When Zr2Pt6B in Fm-3m is calculated with PET-MAD-S 1.6 (machine-learned potential) (remark: without LO-TO splitting), the highest Γ-point phonon frequency is 513 cm^-1.
We ran SevenNet-l3i5 (machine-learned potential) on Ti2FeIrCo2Al2 in P-4m2 (remark: without LO-TO splitting) and found that its highest Γ-point phonon frequency is 389 cm^-1.
When In7GaSe4S4 in P3m1 is calculated with PET-MAD-S 1.6+D3(BJ) (machine-learned potential) (remark: without LO-TO splitting), the highest Γ-point phonon frequency is 296 cm^-1.
We ran GGA-PBEsol on PdPtCu4Zn6 in I4/mmm (remark: without LO-TO splitting) and found that its highest Γ-point phonon frequency is 227 cm^-1.
We ran SevenNet-0 (machine-learned potential) on Ni8In2Sb in C2/m (remark: without LO-TO splitting) and found that its highest Γ-point phonon frequency is 382 cm^-1.
When BaNi2Ga5 in Immm is calculated with SevenNet-l3i5 (machine-learned potential) (remark: without LO-TO splitting), the highest Γ-point phonon frequency is 286 cm^-1.
When CaPdPO6 in P312 is calculated with SevenNet-0 (machine-learned potential) (remark: without LO-TO splitting), the highest Γ-point phonon frequency is 691 cm^-1.
We ran PET-MAD-S 1.6+D3(BJ) (machine-learned potential) on KHgPS4 in I-4 (remark: doubtful: it relaxed to a cell whose proportions differ from the given one's by over 8%; without LO-TO splitting) and found that its highest Γ-point phonon frequency is 527 cm^-1.
We ran SevenNet-0 (machine-learned potential) on PuF3 in P63/m (remark: without LO-TO splitting) and found that its highest Γ-point phonon frequency is 378 cm^-1.
When C14H30Cl2N4O8 in P1 (P = 2 GPa) is calculated with r2SCAN+D3(BJ) (remark: without LO-TO splitting), the highest Γ-point phonon frequency is 3493 cm^-1.
We ran SevenNet-l3i5 (machine-learned potential) on Ba2AgCuTe2F2 in P-4m2 (remark: without LO-TO splitting) and found that its highest Γ-point phonon frequency is 228 cm^-1.
When cubic BaZrO3 in Pm-3m ((110) in-plane biaxial strain of -2%) is calculated with r2SCAN meta-GGA (remark: without LO-TO splitting), the highest Γ-point phonon frequency is 558 cm^-1. Measurements on unstrained BaZrO3 (cubic perovskite, Pm-3m) find a highest zone-centre phonon of 520 cm⁻¹ (ceramic, IR spectroscopy).